Ba2NiWO6 (Fm-3m) by vdW-DF2 -> longitudinal speed of sound 5.25 km/s, transverse speed of sound 2.87 km/s, Debye temperature 390 K
Nb2AlC MAX phase (P6_3/mmc) by revPBE -> longitudinal speed of sound 7.13 km/s, transverse speed of sound 4.24 km/s, Debye temperature 568 K; vs experiment: longitudinal speed of sound 7.125 km/s (polycrystal, ultrasonic speeds of sound), transverse speed of sound 4.306 km/s (polycrystal, ultrasonic speeds of sound), Debye temperature 540 K (polycrystal, calorimetric, low-temperature heat capacity)